Calculated properties

Q: What does r2SCAN meta-GGA give for Ru<sub>5</sub>Pt (#59)?
A: The V/N is 13.8 A^3/atom.

Q: What does GGA-PBEsol give for Sc3Y2AlN6 (Cm)?
A: The V/N is 11.9 A^3/atom.

Q: What does GFN1-xTB (tight binding) give for C<sub>2</sub>Si (#156)?
A: The V/N is 9.4 A^3/atom.

Task: estimate the GFN1-xTB (tight binding) result for TaNbW<sub>2</sub>S<sub>8</sub> (#187).
Answer: V/N 16.9 A^3/atom

Q: What does SevenNet-0+D3(BJ) (machine-learned potential) give for CuAg<sub>2</sub>TeS<sub>3</sub>I (#8)?
A: The V/N is 23.4 A^3/atom.

Task: estimate the r2SCAN meta-GGA result for InGa<sub>3</sub>AlNAs<sub>4</sub> (#8).
Answer: V/N 20.7 A^3/atom

Q: What does SevenNet-0+D3(BJ) (machine-learned potential) give for LaNdO3 (P3m1) (-1% biaxial strain in the (0001) plane)?
A: The V/N is 15.7 A^3/atom.

Task: estimate the CHGNet 0.3.0 (machine-learned potential) result for InGaZnO4 (R3m).
Answer: V/N 12.2 A^3/atom

Task: estimate the r²SCAN+D3(BJ) result for InGaS2 (P63mc) (+3% biaxial strain in the (0001) plane).
Answer: V/N 24.8 A^3/atom

Q: What does rev-vdW-DF2 give for TiMoTe4 (P-3m1) (-1% biaxial strain in the (0001) plane)?
A: The V/N is 25.8 A^3/atom.

Q: What does MACE-MPA-0+D3(BJ) (machine-learned potential) give for Y2ZnZrO6 (P21/c)?
A: The V/N is 12.5 A^3/atom.

Task: estimate the non-SCC DFTB (tight binding) result for low quartz (silica) (at 5 GPa).
Answer: V/N 10.8 A^3/atom
Measurements on SiO2 (P3121) at ambient pressure find a volume of 12.58 Å³/atom (diffraction).

Q: What does r2SCAN meta-GGA give for LaIr<sub>5</sub> (#191)?
A: The V/N is 17.9 A^3/atom.
When it is measured, the volume is 17.68 Å³/atom (diffraction).

Task: estimate the GGA-PBE result for ZrTiS<sub>4</sub> (#11).
Answer: V/N 19.2 A^3/atom

Task: estimate the GGA-PBEsol result for Sc<sub>2</sub>AlGaO<sub>6</sub> (#8).
Answer: V/N 10.9 A^3/atom

Task: estimate the MACE-MPA-0 (machine-learned potential) result for RuPtMn<sub>2</sub> (#216) (remark: not the ground state).
Answer: V/N 14.4 A^3/atom